Calculated properties

According to PBEsol, W₅MoN₆ (tungsten molybdenum nitride) [P-6m2, hexagonal] has a calculated band-gap energy of 0.00 eV.
According to PBEsol, the Fe-Co-Pt compound Fe₂CoPt [Cmmm, orthorhombic] has a total magnetic moment per atom of 1.84 μ_B/atom.
At the MACE-MPA-0 (machine-learned potential) level, Ta₃TiC₄ (tantalum titanium carbide) [Pm-3m, cubic] shows a longitudinal sound velocity vl (polycrystalline) of 7.295 km/s, a transverse wave speed cT in a polycrystalline solid of 4.286 km/s and a Debye temperature from elastic constants of 637.6 K.
At the r²SCAN+D3(BJ) level, orthorhombic silicon diphosphide [Pbam, orthorhombic] shows an electron effective mass of 0.32 m0.
According to HSE06@PBE, Ga₂AlN₃ (gallium aluminum nitride) [P3m1, trigonal] has a calculated band-gap energy of 3.69 eV. When Ga2AlN3 (alloy, P63mc) is measured, the band gap is 4.09 eV (film, photoluminescence peak).
According to PBEsol, ScYGaN₃ (scandium yttrium gallium nitride) [P3m1, trigonal] has an electron effective mass of 0.35 m0.
According to r2SCAN, vanadium pentoxide [I4/mmm, tetragonal] has a formation enthalpy of -2.24 eV per atom. When V2O5 (Pmmn) is measured, the formation enthalpy is -1552 kJ/mol, or -2.298 eV/atom (298 K).
According to HSE06@PBE, SnMoTeO₈ [P3m1, trigonal] has a calculated band-gap energy of 3.20 eV.
According to PW91, 3C-SiC [F-43m] (-0.75% uniaxial strain along [110]) has an electron effective mass of 0.29 m0. Measurements on unstrained SiC (zincblende, F-43m) find an electron mass of 0.31 m_e.
According to rev-vdW-DF2, boron antimonide [Fmm2, orthorhombic] has a mean atomic volume of 23.2 Å^3/atom.
According to r2SCAN, sodium lanthanum titanate [Pmm2, orthorhombic] (remark: doubtful: it includes the strain energy of another functional's geometry) has a formation enthalpy of -3.37 eV per atom.
At the WC level, SnGeSe2 [R-3m] shows a mean atomic volume of 24.6 Å^3/atom.
According to PBEsol, the Ir-Ag-Cu-Al compound IrAg₂CuAl₂ [P-4m2, tetragonal] (at 4 GPa) has a density of electronic states g(E) within roughly 0.2 eV on either side of the Fermi level of 0.334 states/eV per atom.
According to r²SCAN+D3(BJ)-ATM, B₆N₅P [Cm, monoclinic] (+2% biaxial strain in the (010) plane) has a hole effective mass (harmonic mean over directions) of 0.306 m0, a total energy per atom referenced to zero strain of 13.78 meV per atom and a mean biaxial stress (tension positive) of 15.61 GPa.
According to rVV10, HfNb₃N₄ (hafnium niobium nitride) [P-6m2, hexagonal] has a calculated band-gap energy of 0.00 eV.
At the rigid-ion Morse (force field) level, Ba₄Zr₃SnO₁₂ (barium zirconium tin oxide) [P4/mmm, tetragonal] (-2% biaxial strain in the (001) plane) (remark: without LO-TO splitting) shows an ω_max(Γ) of 949 1/cm.